According to DFT-LDA, a nanosheet of InCl has an EA of 2.57 eV.
According to DFT (PBE), YLuO₃ (space group No. 156) has a static relative permittivity of 21.3.
At the DFT (PBEsol) level, a nanosheet of Sn₂Pt₂S₄Te₃Se (uniaxial Δa/a_0 = +1.5%, with a the shortest lattice vector) shows a cell parameter a of 7.487 angstrom, a lattice parameter b of 13.03 angstrom, an average nearest-neighbor distance of 2.519 angstrom, a z_max − z_min of the atomic positions of 3.571 angstrom, a smallest first-neighbour distance of tellurium of 2.659 angstrom and a maximum first-shell bond length around tellurium of 2.888 angstrom.
At the LAK level, ordered W₀.₅Mo₀.₅Al₅ (space group No. 149) shows an average DOS within approximately ±0.4 eV of the Fermi level of 0.164 states/eV per atom.
According to MACE-MPA-0 (machine-learned potential), AlB₂N₃ (space group No. 36) (+0.8% isotropic strain within the (010) plane) has an atomic volume of 7.4 A^3/atom.
At the SevenNet-l3i5 (machine-learned potential) level, monoclinic ZrO2 (space group P21/c) shows an atomic volume of 12.2 A^3/atom. When it is measured, the volume is 11.88 Å³/atom (diffraction).
At the DFT (PBEsol) level, TiGeSi (space group F222) (-1.5% uniaxial strain along [001]) shows a computed E_g of 0.00 eV.
According to DFT-LDA, GeBi3SbTe7 (space group P3m1) (-2.25% biaxial strain in the (0001) plane, other dimensions held) has a computed minimum direct band gap of 0.322 eV.
According to DFT (PBEsol), RuRhGa₂ (space group No. 225) has a D_calc of 10.68 g/cm^3, an average nearest-neighbor distance of 2.589 angstrom, a cell parameter a of 5.978 angstrom and a mean distance between the rhodium site and the 8 closest atoms of 2.589 angstrom.
At the DFT (PBEsol) level, TiNbCN (space group R3m) shows an average DOS within approximately ±0.2 eV of the Fermi level of 0.336 states/eV per atom and a Fermi-surface average of v_F of 6.435 10⁵ m/s.
At the DFT (PBEsol) level, Hf4AuCuAl6 (space group C2/m) (+1% biaxial strain in the (001) plane) shows a maximum first-shell bond length around aluminum of 3.121 angstrom and an out-of-plane strain normal to (001) of -0.562 %.
At the MACE-MPA-0 (machine-learned potential) level, ordered Ti₀.₂₅Zr₀.₇₅O₂ (space group No. 10) shows an atomic volume of 12.7 A^3/atom.